crystal	space group	system	theory	smallest direct quasiparticle gap from G0W0 on top of r2SCAN [eV]	minimum direct gap minus fundamental gap from G0W0 on top of r2SCAN [eV]	experiment
Al4CO4	Cmc21	start: r²SCAN	G₀W₀@r2SCAN	6.40	0.14	-
Na2ScO2F	P-3m1, trigonal	-	G₀W₀@r2SCAN	7.56	0.26	-
KAs2F7	P21/c	-	G₀W₀@r2SCAN	8.68	0.05	-
xenotime-type ScAsO4	-	-	G₀W₀@r2SCAN	6.88	0.00	-
Rb2PtAs2	Cmcm, orthorhombic	start: r²SCAN	G₀W₀@r2SCAN	1.15	0.02	-
Na3Al2(PO4)3	C2/c, monoclinic	start: r²SCAN	G₀W₀@r2SCAN	8.94	0.00	-
NbReO6	C2, monoclinic	start: r²SCAN	G₀W₀@r2SCAN	2.88	0.02	-
diamond cubic Si	Fd-3m	-	G₀W₀@r2SCAN	3.39	2.07	smallest direct gap = 3.48 eV
SrAgSF	P4/nmm, tetragonal	-	G₀W₀@r2SCAN	2.66	0.00	-
thiogallate-type CdAl2S4	-	-	G₀W₀@r2SCAN	4.73	0.05	band gap = 3.82 eV (single crystal, 295 K, transmittance and reflectance)
Sr2TeCl2	P-3m1, trigonal	start: r²SCAN	G₀W₀@r2SCAN	5.11	0.09	-
K3BP2	Immm, orthorhombic	-	G₀W₀@r2SCAN	3.49	0.46	-
ZnInGaO4	R3m, rhombohedral	-	G₀W₀@r2SCAN	3.48	0.00	ZnInGaO4 (R-3m): band gap = 3.5 eV (single crystal)
orthorhombic CaZrO3	Pnma, orthorhombic	-	G₀W₀@r2SCAN	6.27	0.00	-
Rb4TiO4	P-1, triclinic	start: r²SCAN	G₀W₀@r2SCAN	5.14	0.09	-
monoclinic GaAlO3	-	start: r²SCAN	G₀W₀@r2SCAN	6.30	0.13	GaAlO3 (alloy, R-3c): band gap = 6.45 eV (film, XPS energy-loss onset)
Na2WO4	Fd-3m, cubic	-	G₀W₀@r2SCAN	7.87	0.00	-
NaAs2F7	C2	-	G₀W₀@r2SCAN	8.91	0.15	-
MgZnF4	Cmmm, orthorhombic	-	G₀W₀@r2SCAN	9.93	0.04	-
defect chalcopyrite CdGa2S4	I-4, tetragonal	-	G₀W₀@r2SCAN	3.78	0.00	smallest direct gap = 3.25 eV (thiogallate, 300 K, forbidden transition, optical)
Ba3In2O5Se	P4/mmm, tetragonal	start: r²SCAN	G₀W₀@r2SCAN	2.09	0.00	-
alpha-Hg3S2Cl2	-	start: r²SCAN	G₀W₀@r2SCAN	3.59	0.00	optical gap = 3.2 eV
orthorhombic perovskite ScAlO3	-	-	G₀W₀@r2SCAN	7.82	0.15	-
Sr2SCl2	P-3m1	-	G₀W₀@r2SCAN	6.31	0.18	-